Computed values

Formula & Space group & Theory & Remark & Result & measured \\
\hline
orthorhombic zinc germanium nitride & - & HSE & - & aa component of the lattice thermal conductivity tensor at 300 K (phonon Boltzmann equation, DFT-HSE06) 62.46 W/m-K; lattice thermal conductivity along the b axis at 300 K from the Boltzmann transport equation with HSE06 64.52 W/m-K; κ_L along c at 300 K (HSE06, phonon BTE) 67.45 W/m-K; κ-weighted median phonon MFP (HSE06, BTE, 300 K) 466.4 nm; average lattice thermal conductivity without isotope scattering at 300 K from the Boltzmann transport equation using HSE06 69.87 W/m-K; relative contribution of four-phonon processes to the scattering of heat-carrying modes at 300 K, from the Boltzmann transport equation with HSE06 3.3 % & - \\
Sr2GaNbO6 & I4/m & HSE & - & aa component of the lattice thermal conductivity tensor at 300 K (phonon Boltzmann equation, DFT-HSE06) 3.69 W/m-K; lattice thermal conductivity along the b axis at 300 K from the Boltzmann transport equation with HSE06 3.69 W/m-K; κ_L along c at 300 K (HSE06, phonon BTE) 4.51 W/m-K; κ-weighted median phonon MFP (HSE06, BTE, 300 K) 2.9 nm; average lattice thermal conductivity without isotope scattering at 300 K from the Boltzmann transport equation using HSE06 3.97 W/m-K; relative contribution of four-phonon processes to the scattering of heat-carrying modes at 300 K, from the Boltzmann transport equation with HSE06 15.0 % & - \\
MgCdGe2P4 & I-4 & HSE & - & aa component of the lattice thermal conductivity tensor at 300 K (phonon Boltzmann equation, DFT-HSE06) 14.79 W/m-K; lattice thermal conductivity along the b axis at 300 K from the Boltzmann transport equation with HSE06 14.79 W/m-K; κ_L along c at 300 K (HSE06, phonon BTE) 14.09 W/m-K; κ-weighted median phonon MFP (HSE06, BTE, 300 K) 318.5 nm; average lattice thermal conductivity without isotope scattering at 300 K from the Boltzmann transport equation using HSE06 15.24 W/m-K; relative contribution of four-phonon processes to the scattering of heat-carrying modes at 300 K, from the Boltzmann transport equation with HSE06 8.6 % & - \\
MgBeSe2 & I-42d & HSE & - & aa component of the lattice thermal conductivity tensor at 300 K (phonon Boltzmann equation, DFT-HSE06) 20.04 W/m-K; lattice thermal conductivity along the b axis at 300 K from the Boltzmann transport equation with HSE06 20.04 W/m-K; κ_L along c at 300 K (HSE06, phonon BTE) 17.34 W/m-K; κ-weighted median phonon MFP (HSE06, BTE, 300 K) 123.6 nm; average lattice thermal conductivity without isotope scattering at 300 K from the Boltzmann transport equation using HSE06 21.08 W/m-K; relative contribution of four-phonon processes to the scattering of heat-carrying modes at 300 K, from the Boltzmann transport equation with HSE06 7.4 % & - \\
HfV2O6 & C2/m & HSE & without scattering by spins & aa component of the lattice thermal conductivity tensor at 300 K (phonon Boltzmann equation, DFT-HSE06) 6.52 W/m-K; lattice thermal conductivity along the b axis at 300 K from the Boltzmann transport equation with HSE06 10.12 W/m-K; κ_L along c at 300 K (HSE06, phonon BTE) 7.62 W/m-K; average lattice thermal conductivity without isotope scattering at 300 K from the Boltzmann transport equation using HSE06 8.03 W/m-K; lattice thermal conductivity along the most conductive direction at 300 K from the Boltzmann transport equation with HSE06 10.12 W/m-K & - \\
YZnPO & R-3m & HSE & - & aa component of the lattice thermal conductivity tensor at 300 K (phonon Boltzmann equation, DFT-HSE06) 8.72 W/m-K; lattice thermal conductivity along the b axis at 300 K from the Boltzmann transport equation with HSE06 8.72 W/m-K; κ_L along c at 300 K (HSE06, phonon BTE) 6.07 W/m-K; κ-weighted median phonon MFP (HSE06, BTE, 300 K) 58.9 nm; average lattice thermal conductivity without isotope scattering at 300 K from the Boltzmann transport equation using HSE06 7.97 W/m-K; relative contribution of four-phonon processes to the scattering of heat-carrying modes at 300 K, from the Boltzmann transport equation with HSE06 6.1 % & - \\
orthorhombic calcium titanate & Pnma & HSE & - & aa component of the lattice thermal conductivity tensor at 300 K (phonon Boltzmann equation, DFT-HSE06) 3.19 W/m-K; lattice thermal conductivity along the b axis at 300 K from the Boltzmann transport equation with HSE06 2.91 W/m-K; κ_L along c at 300 K (HSE06, phonon BTE) 2.93 W/m-K; κ-weighted median phonon MFP (HSE06, BTE, 300 K) 1.2 nm; average lattice thermal conductivity without isotope scattering at 300 K from the Boltzmann transport equation using HSE06 3.03 W/m-K; relative contribution of four-phonon processes to the scattering of heat-carrying modes at 300 K, from the Boltzmann transport equation with HSE06 21.5 % & thermal conductivity 4.7 W/(m K) (ceramic, 298 K, 2.2% porosity), thermal conductivity 0.0473 W/(cm K) (317.8 K) \\
4H-zinc sulfide & - & HSE & - & aa component of the lattice thermal conductivity tensor at 300 K (phonon Boltzmann equation, DFT-HSE06) 31.18 W/m-K; lattice thermal conductivity along the b axis at 300 K from the Boltzmann transport equation with HSE06 31.18 W/m-K; κ_L along c at 300 K (HSE06, phonon BTE) 29.71 W/m-K; κ-weighted median phonon MFP (HSE06, BTE, 300 K) 354.7 nm; average lattice thermal conductivity without isotope scattering at 300 K from the Boltzmann transport equation using HSE06 33.04 W/m-K; relative contribution of four-phonon processes to the scattering of heat-carrying modes at 300 K, from the Boltzmann transport equation with HSE06 16.5 % & ZnS (F-43m): thermal conductivity 27 W/(m K) (300 K); ZnS (wurtzite, P63mc): thermal conductivity 27 W/(m K) (in the basal plane) \\